* NiPtRu2 (space group P4/mmm), +2.4% [100] uniaxial strain: DFT-PBE calculated band gap 0.0 eV
* LaY5O9 (space group Cm), -0.8% biaxial strain in the (001) plane: DFT-PBE calculated band gap 3.9 eV
* Ti2YLaO6 (space group Fm-3m): rSCAN calculated band gap 0.0 eV
* HfGe2Si3N8 (space group C2): DFT (LDA) calculated band gap 2.0 eV
* nickel monoaluminide (space group R-3m), +0.8% [1-100] uniaxial strain: DFT-PBEsol calculated band gap 0.0 eV [experimental value: unstrained NiAl (CsCl structure, Pm-3m): band gap = 0 eV (metallic, no gap)]
* Ga5AlAs6 (space group C222), -1% biaxial strain in the (001) plane: DFT-PBE calculated band gap 0.4 eV
* ScBAlN3 (space group P3m1): DFT-PBE calculated band gap 0.4 eV
* hafnium nitride (space group P63/mmc), [0001] axis strained by +2.4%, remaining dimensions unchanged: DFT-PBEsol calculated band gap 0.0 eV [experimental value: unstrained HfN (Fm-3m): band gap = 0 eV (a metal, no gap)]
* ordered NbAs0.5P0.5 (space group Pc), +1.5% [001] uniaxial strain: DFT-PBE calculated band gap 0.0 eV
* TaZrGe2Si2 (space group C2): vdW-DF-cx calculated band gap 0.0 eV
* Rb2Se3 (space group Cc), at the lattice parameters of K2Se3: HSE06@PBE calculated band gap 1.3 eV
* InGa3SeS3 (space group P3m1), -3% uniaxial strain along [0001]: r²SCAN0 calculated band gap 2.7 eV
* Sb3BiSe2Te4, sheet: HSE06@PBE calculated band gap 1.0 eV
* InGaAlN3 (space group Cm): PBE0@PBE calculated band gap 3.1 eV
* orthorhombic zinc germanium nitride (space group Pna21): GLLB-SC calculated band gap 3.1 eV [experimental value: band gap = 3.2 eV (powder, diffuse reflectance at room temperature)]
* TlBiSSe (space group C2/m): DFT-r2SCAN calculated band gap 0.6 eV [experimental value: TlBiSSe (trigonal layered, hexagonal setting, S/Se disordered, R-3m): band gap = 0.03 eV (2 K, infrared magneto-transmission)]
* GeSi3 (space group P-4m2): DFT (LDA) calculated band gap 0.2 eV
* ordered Mg0.5Cd0.5S (space group P3m1), +1% [1-100] uniaxial strain: HSE06@PBE calculated band gap 2.8 eV
* GaBP2 (space group R3m): HSE06@PBE calculated band gap 1.2 eV
* bismuth scandate (space group R3c): DFT (LDA) calculated band gap 3.1 eV
* V2FeAuO7 (space group C2), (001)-plane biaxial strain: +1.5%: DFT-PBE calculated band gap 0.6 eV
* Cd6STe5 (space group P-4m2): HSE06@PBE calculated band gap 1.3 eV
* MnTiCd2O6 (space group P4/mmm): DFT-r2SCAN calculated band gap 0.0 eV
* Sn2Ge2Se3Te (space group Pm), -0.8% [010] uniaxial strain: GLLB-SC calculated band gap 0.6 eV